Computed values

LDA predicts that ScAuAg2 (P4mm) has a calculated VBM–CBM gap of 0.00 eV. AM05 gives Hf$_{4}$AlC$_{2}$Te (P$\bar{6}$m2, No. 187) a calculated VBM–CBM gap of 0.00 eV. HISS predicts that ordered W$_{0.25}$Mo$_{0.75}$S$_{2}$ (P$\bar{6}$m2, No. 187) (sheared by +1.12% between the [1$\bar{1}$00] and [0001] axes) has a calculated VBM–CBM gap of 1.41 eV. HSE06 gives Cd4SSeTe2 (I-42m, #121) (on the lattice of Hg4SSeTe2) a calculated VBM–CBM gap of 1.31 eV. HSE06 predicts that MgRh$_{5}$ (R32, No. 155) (+1.2% (0001) biaxial strain) has a calculated VBM–CBM gap of 0.00 eV. PBE0 gives In$_{4}$Ga$_{3}$P$_{3}$As$_{4}$ (R3m, No. 160) (ε_[0001] = -1.5%, uniaxial) a calculated VBM–CBM gap of 1.38 eV. HSE06 gives MgCd$_{3}$Hg$_{2}$S$_{6}$ (P3m1, No. 156) a calculated VBM–CBM gap of 1.34 eV. HSE06 gives Ca$_{4}$Bi$_{2}$O (I4/mmm, No. 139) a calculated VBM–CBM gap of 1.50 eV. HSE06 gives Mo$_{4}$InC$_{2}$As (P$\bar{6}$m2, No. 187) (in the unit cell of V$_{4}$InC$_{2}$As) a calculated VBM–CBM gap of 0.00 eV. LDA predicts that Cs$_{2}$RbCl$_{3}$ (P$\bar{3}$m1, No. 164) has a calculated VBM–CBM gap of 4.94 eV. As measured, RuSi (P213) has a band gap of 0.26 eV (electrical transport). HISS gives RuSi (Pnma, No. 62) a calculated VBM–CBM gap of 0.00 eV. HSE06 predicts that ZrCuNi$_{3}$Ga (R3m, No. 160) has a calculated VBM–CBM gap of 0.00 eV. HSE06 gives Al$_{2}$In (C2/m, No. 12) a calculated VBM–CBM gap of 0.00 eV. DD-r²SCANH gives FrInO$_{2}$ (I$\bar{4}$2d, No. 122) (ε_[100] = +1%, uniaxial) a calculated VBM–CBM gap of 4.25 eV. AK13 predicts that Zn5S2SeTe2 (R3m) has a calculated VBM–CBM gap of 1.60 eV. revM06 predicts that GaAlS$_{3}$ (R3c, No. 161) has a calculated VBM–CBM gap of 4.17 eV. In experiments on unstrained GaTaO4 (P2/c), the band gap is 4.61 eV (powder, diffuse reflectance). DD-RSH-CAM predicts that wolframite-type GaTaO$_{4}$ (ε_[100] = +0.5%, uniaxial) has a calculated VBM–CBM gap of 6.42 eV. HSE06 gives SrNiSi (P4/nmm) (+1% biaxial strain in the (001) plane) a calculated VBM–CBM gap of 0.00 eV. DD-RSH-CAM predicts that LiBa$_{2}$O$_{6}$I (Fm$\bar{3}$m, No. 225) has a calculated VBM–CBM gap of 6.44 eV. HSE06 gives Mg$_{4}$SnSe$_{2}$Te$_{3}$ (R3m, No. 160) (+2% (0001) biaxial strain, out-of-plane dimension fixed) a calculated VBM–CBM gap of 0.44 eV. PBEsol predicts that Pt6InAl (P4/mmm) has a calculated VBM–CBM gap of 0.00 eV. LDA gives SrAuCuSi2 (I-4m2) (-1.6% uniaxial strain along [001]) a calculated VBM–CBM gap of 0.00 eV. Experiment gives CuSbS2 (Pnma) at ambient pressure a band gap of 1.5 eV. LDA gives chalcostibite CuSbS2 (Pnma) (at 8 GPa) a calculated VBM–CBM gap of 0.58 eV. HSE06 predicts that Fr$_{2}$MgH$_{4}$ (I4/mmm, No. 139) has a calculated VBM–CBM gap of 3.67 eV.